| Compound | Space group | System | Method | Remark | Result | observed |
|---|---|---|---|---|---|---|
| TaNbC | P3m1 | (11-20) slab, thickness t = 6.3 Å | optB88-vdW | - | near-Fermi-level density of states (DOS, window half-width ≈ 0.2 eV) 0.964 states/eV per atom | - |
| BaSrAl$_8$ | C2/m | - | MACE-MPA-0 (machine-learned potential) | - | Debye temperature derived from elastic moduli 346.8 K | - |
| rutile (TiO$_2$) | - | $\mathrm{N_{O}}$, 1-in-16 replacement | PBEsol | doubtful | total spin moment per cell 1 μ_B; highest spin moment of any atom 0.515 μ_B | - |
| BN | - | thin (110)-oriented layer, ≈8 Å thick, B → In substitution at the outermost B sites | PBE | - | near-Fermi-level density of states (DOS, window half-width ≈ 0.2 eV) 0.259 states/eV per atom | - |
| ilmenite-type KSbO$_3$ | - | - | PBE | - | E$_{form}$ -1.58 eV/atom | - |
| PdAuSn8 | C222 | - | PBE | - | E$_{form}$ -0.15 eV/atom | - |
| TiSiO$_4$ | C2/m | (1 0 0) slab, thickness t = 4.4 Å | PBE | - | ionization potential (IP) 6.00 eV | - |
| TiTaRu2 | P4/mmm | (110) surface, 6.5 Å film | r2SCAN | - | near-Fermi-level density of states (DOS, window half-width ≈ 0.2 eV) 0.737 states/eV per atom | - |
| MgSiP2 | Pna21 | (010) surface, 12.1 Å film | HSE06@PBE | - | computed band gap E$_g$ 2.43 eV | bulk MgSiP2 (chalcopyrite, I-42d): band gap = 2.34 eV (UV-vis-NIR transmittance) |
| Ge3Si3N8 | R3 | neutral N interstitial, 28-atom cell | HSE06@PBE | doubtful | computed largest spacing between adjacent energy levels near the Fermi level 2.018 eV | - |
| Sr$_3$ZrTiRuO$_9$ | P3m1 | - | PBEsol | - | near-Fermi-level density of states (DOS, window half-width ≈ 0.4 eV) 0.209 states/eV per atom; spin polarization near the Fermi level -54.72 %; Voigt–Reuss–Hill shear modulus 96.06 GPa; Hill-averaged Young's modulus 244.7 GPa; highest Gamma-point phonon wavenumber of the calculated cell 832.4 cm⁻¹; highest spin moment of any atom 1.027 μ_B | - |
| Ga2O3 | Ia-3 | F substituting for O, 1 in 24 | r²SCAN+rVV10 | - | computed largest spacing between adjacent energy levels near the Fermi level 2.949 eV; computed ε(lowest unoccupied) − ε(highest occupied) 0.000 eV | undoped Ga2O3 (monoclinic, C2/m): band gap = 4.9 eV |
| Mg$_2$Pd$_3$O$_8$ | P6$_3$mc | $\mathrm{Au_{Pd}}$, 1-in-6 replacement | PBEsol0 | doubtful | total spin moment per cell 0.500 μ_B; highest spin moment of any atom 0.213 μ_B | - |
| L12-ordered Fe$_3$Pt | - | - | PBE | - | mean atomic volume 13.1 Å3/atom | volume = 14.49 Å³/atom (diffraction) |
| Co$_2$NiSi$_6$ | Immm | (1 0 0) slab, thickness t = 7.5 Å | PBE | - | workfunction 5.03 eV | - |
| MgZnO$_2$ | Cm | $\mathrm{Ni_{Zn}}$ (site 1 of 4), 25% Ni doping | HSE06 | doubtful | computed largest spacing between adjacent energy levels near the Fermi level 2.375 eV; computed ε(lowest unoccupied) − ε(highest occupied) 2.375 eV | MgZnO2 (alloy, P63mc): band gap = 4.5 eV (film) |
| CdI2-type MgI$_2$ | - | 2D sheet, 4 layers thick | r²SCAN+D3(BJ) | - | energy of cleavage 0.19 J m⁻² | - |
| GaAlN$_2$ | R3m | (11-20) slab, thickness t = 6.3 Å | r2SCAN | - | ionization potential (IP) 5.90 eV | - |
| Al$_3$PAsSb | Imm2 | (0 1 0) slab, thickness t = 4.1 Å | HSE06 | - | computed band gap E$_g$ 2.10 eV | - |
| TaNb3N4 | P-6m2 | C substituting for N (next to 6 Nb), 1 in 16 | PBEsol | doubtful | near-Fermi-level density of states (DOS, window half-width ≈ 0.4 eV) 0.180 states/eV per atom | - |
| beta-Ge$_3$N$_4$ | - | (0001) slab, thickness t = 7.8 Å | PBEsol | - | computed band gap E$_g$ 0.69 eV | - |
| Li$_2$NbOsO$_6$ | R-3 | $\mathrm{Bi_{Nb}}$, 1-in-4 replacement | LDA | doubtful | total spin moment per cell 0.396 μ_B; highest spin moment of any atom 0.759 μ_B | - |
| wurtzite InN | P63mc | (11-20) surface, 7.2 Å film | PBE | - | electron affinity 4.83 eV | InN (P63mc): electron affinity = 5.8 eV |
| CoCu | P-6m2 | (11-20) slab, thickness t = 4.9 Å | PBEsol | - | γ$_{surf}$ 2.33 J m⁻² | - |
| MgCdZn$_2$O$_4$ | P3m1 | - | PBEsol | - | bulk modulus K 127 GPa | - |
| MoSSe | P-6m2 | $\mathrm{Fe_{Mo}}$ (next to 6 Se), 1-in-8 replacement | vdW-DF-cx | - | computed ε(lowest unoccupied) − ε(highest occupied) 0.043 eV | - |
| InGa$_2$PSb$_2$ | Imm2 | (0 1 0) slab, thickness t = 4.3 Å | PBE+D3 | - | computed band gap E$_g$ 0.32 eV | - |
| zinc-blende AlAs | F-43m | - | GFN1-xTB (tight binding) | - | isotropic aggregate V$_P$ 5.149 km/s; isotropic aggregate V$_S$ 2.655 km/s; Debye temperature derived from elastic moduli 317.3 K | longitudinal speed of sound = 5.7 km/s (approximate, derived from GaAs/AlAs superlattice line frequencies with elastic model, along growth axis, Raman folded acoustic phonons), Debye temperature = 417 K (cubic, 300 K) |
| SeO$_3$ | C2/m | - | PBE+D3(BJ) | - | average distance d$_{avg}$ from Se to the 6 nearest atoms 1.841 Å | - |
| TaW$_2$ | Fmmm | (0 0 1) slab, thickness t = 6.7 Å | LDA | - | near-Fermi-level density of states (DOS, window half-width ≈ 0.2 eV) 0.942 states/eV per atom | - |
| ZnSiN2 | R3m | - | PBEsol | - | lowest optical phonon frequency at Γ (imaginary shown as negative) 163.1 cm⁻¹ | - |
| HfSiO4 | I41/amd | - | MACE-MPA-0+D3(BJ) (machine-learned potential) | - | mean atomic volume 10.8 Å3/atom | volume = 10.73 Å³/atom (diffraction) |